Simulation summary

Sc₂CO (space group R3̄m, #166) / SevenNet-l3i5 (machine-learned potential) / enthalpy of formation -1.9 eV/atom
MoCoSi (space group F4̄3m, #216) / SevenNet-0 (machine-learned potential) / enthalpy of formation -0.2 eV/atom
InGa₂N₃ (space group P3m1, #156), P-on-N substitution (site 2 of 6), 1/18 substitution / HSE06@PBE / calculated widest DOS gap near the Fermi level E_F 1.311 eV / calculated energy separation between the highest filled and lowest empty states 1.311 eV
(0001) NbCo₃ surface (space group P6₃/mmc, #194), thickness t = 8.3 Å / PBE / density of electronic states g(E) within roughly 0.2 eV on either side of the Fermi level 1.802 states/eV per atom
ordered W₀.₅Mo₀.₅O₃ (space group Pm, #6), freestanding sheet, 2 ML / PBE0@PBE / calculated energy band gap 2.9 eV
(010) NbAl surface (space group Cmmm, #65), thickness t = 19.3 Å / PET-OMat-S (machine-learned potential) / surface formation energy 1.6 J/m^2
lead bromide (space group P6₃mc, #186), freestanding sheet, 4 ML / rev-vdW-DF2 / calculated energy band gap 2.5 eV [expt.: bulk PbBr2 (Pnma): band gap 4.1 eV (8 K, two-photon excitation spectroscopy)]
W₂MoGeSi₅ (space group Cm, #8), neutral Si monovacancy (next to 3 Ge, 1 Mo, 2 Si and 4 W), 27-atom supercell, referenced to the pure elements / PBEsol / formation enthalpy 2.6 eV
SnSi₅C₆ (space group Cm, #8) / MACE-MPA-0 (machine-learned potential) / bulk elastic modulus 190 GPa
Mg₂OsH₆ (space group Fm3̄m, #225), Sc-on-Mg substitution, 1/8 substitution / PBE (remark: doubtful) / net μ_spin per cell 0.332 μ_B / maximum local spin moment 0.083 μ_B
(001) magnesium oxide surface (space group Fm3̄m, #225), thickness t = 8.3 Å / r²SCAN / surface formation energy 1.1 J/m^2 [expt.: surface energy 1.2 J/m² ((001) face, extrapolated to 0 K)]
(001) rock salt tin telluride surface, thickness t = 16.0 Å / SCAN / E_vac − E_CBM 3.9 eV [expt.: SnTe (Fm-3m): electron affinity 4.2 eV (8e+20 carriers per cm³, from Al-Al2O3-SnTe junction, tunnelling)]
Fe5Co2 (space group Fmmm), Pt substituting for Co, under +1.2% of biaxial strain in the (001) plane ({110} on the underlying cubic axes), 25% Pt / PBE / lattice parameter a 2.871 Å / lattice parameter b 4.078 Å / c-axis lattice parameter 28.44 Å / ⟨d⟩ from the doped site to its 8 NNs 2.549 Å / volumetric strain based on volume per atom 1.889 %
K₂LiLaCl₆ (space group Fm3̄m, #225) / PET-OMat-S (machine-learned potential) / cell volume per atom 30 Å^3/atom
ordered HgTe₀.₇₅Se₀.₂₅ (space group P4̄3m, #215), In-on-Hg substitution, 1/16 substitution / PBE / lattice parameter a 6.577 Å / ⟨d⟩ from the doped site to its 4 NNs 2.832 Å / volumetric strain based on volume per atom 0.668 %
gamma-CsPbI3 (space group Pnma) / PBE / cell volume per atom 48 Å^3/atom [expt.: volume 44.39 Å³/atom (293 K, diffraction)]
In₅AlP₆ (space group P4̄m2, #115), Ga-on-Al substitution, 1/4 substitution / r2SCAN0 / calculated widest DOS gap near the Fermi level E_F 2.723 eV / calculated energy separation between the highest filled and lowest empty states 2.723 eV
ScInAl₂S₆ (space group R3, #146), Ge-on-Al substitution (site 1 of 2), 1/8 substitution / PBEsol (remark: doubtful) / net μ_spin per cell 0.240 μ_B / maximum local spin moment 0.039 μ_B
Ti₂Cu₁₂AlNi (space group Fmm2, #42) / r²SCAN / cell volume per atom 12 Å^3/atom
monoclinic indium monoselenide, freestanding sheet, 2 ML / r2SCAN+D3(BJ) / E_vac − E_VBM 5.6 eV
(001) B1 potassium iodide surface, thickness t = 14.4 Å / PBE / surface formation energy 0.1 J/m^2 [expt.: surface energy 0.139 J/m² ((001) face, extrapolated to 0 K, cleavage or contact angle)]
B2 MgSc (space group Pm-3m), (110) surface, 15.1 Å film / LDA / density of electronic states g(E) within roughly 0.2 eV on either side of the Fermi level 1.467 states/eV per atom
alpha-PbO2-type titanium dioxide, N-on-O substitution, 1/16 substitution / r²SCAN / lattice parameter a 4.556 Å / lattice parameter b 5.534 Å / c-axis lattice parameter 4.917 Å / ⟨d⟩ from the doped site to its 3 NNs 2.017 Å / volumetric strain based on volume per atom 1.060 %
In₅GaAs₆ (space group Cm, #8) / AM05 / enthalpy of formation -0.2 eV/atom